Computed values

Q: What does GGA-PBEsol give for Cs2SnI6 double perovskite(111) surface (film thickness 7.0 Å)?
A: The ionization potential (IP) is 5.8 eV.
Experimentally, Cs2SnI6 (Fm-3m) has an ionisation energy of 5.94 eV (powder, 300 K, UPS).

Q: What does GGA-PBE give for Al3PAs2(11-20) surface (space group P3m1) (film thickness 8.0 Å)?
A: The mean nearest-neighbor separation is 2.403 angstrom, the film thickness (nucleus to nucleus) is 6.591 angstrom and the smallest interatomic separation is 2.336 angstrom.